First-principles data

SnPbO2 [P4mm] by PET-OMat-S+D3(BJ) (machine-learned potential) -> Hill shear modulus 25.26 GPa, VRH Young's modulus 61.83 GPa
ordered W0.5Mo0.5STe [Cm] by PET-OMAD-S+D3(BJ) (machine-learned potential) -> lowest ω_opt(Γ) (< 0 if imaginary) 100.1 cm^-1
GaAl2P3 [Imm2], (010) surface, 17.4 Å film by WC -> valence band maximum below the vacuum level 5.55 eV
L12 FeNi3 [Pm-3m] by PBE -> DOS within ~0.4 eV of EF 0.823 states/eV per atom, spin polarization ratio near the Fermi energy -57.82 %, largest atomic spin magnetic moment 2.863 Bohr magnetons; vs measured: ordered moment 3 μB (for Fe, ordered alloy, approximate value, neutron scattering)
Cd2HgF6(1 0 0) surface [Immm], 5.8 Å film by PET-MAD-S 1.6 (machine-learned potential) -> surface formation energy 0.69 J/m2
Sb2SeTe2 [R3m], ultrathin sheet, 1 layer by LDA (remark: doubtful: it includes the strain energy of another functional's geometry) -> E_form -0.08 eV atom⁻¹
ordered In0.2Ga0.4Al0.4Sb(11-20) surface [R3m], 6.7 Å film by PBE -> CBM depth below vacuum 4.58 eV
NaCl-type cesium chloride(1 1 0) surface, 12.5 Å film by HSE06+D3(BJ) -> valence band maximum below the vacuum level 6.39 eV; vs measured: CsCl (Pm-3m): ionisation energy 7.71 eV (photoelectric threshold)
GdYN2 [P4/mmm], (110) surface, 7.3 Å film by SevenNet-0 (machine-learned potential) -> surface formation energy 0.88 J/m2
ordered W0.5Mo0.5Si2 [C2/m] by PBE -> closest atom–atom distance 2.603 Å
wurtzite gallium antimonide by HSE06@PBE -> theoretical Eg 0.68 eV; vs measured: GaSb (P63mc): band gap 0.84 eV (nanostructure, monochromated valence EELS onset)
CaCN2 [R-3m], (11-20) surface, 7.4 Å film by r2SCAN -> surface formation energy 0.73 J/m2
ordered PtSe0.75S0.25Te, ultrathin sheet by HSE06@PBE (remark: doubtful) -> CBM depth below vacuum 4.54 eV
α-strontium disilicide, Ge substituting for Si, 1 in 16 by PET-MAD-S 1.6 (machine-learned potential) -> ΔE_sub -0.09 eV
ordered PbZr0.5Ti0.5O3 [P4mm] by B3LYP -> theoretical Eg 4.07 eV
scandium(III) telluride (Sc2Te3) [R-3m], ultrathin sheet, 3 layers by PBE+D3(BJ) -> valence band maximum below the vacuum level 5.12 eV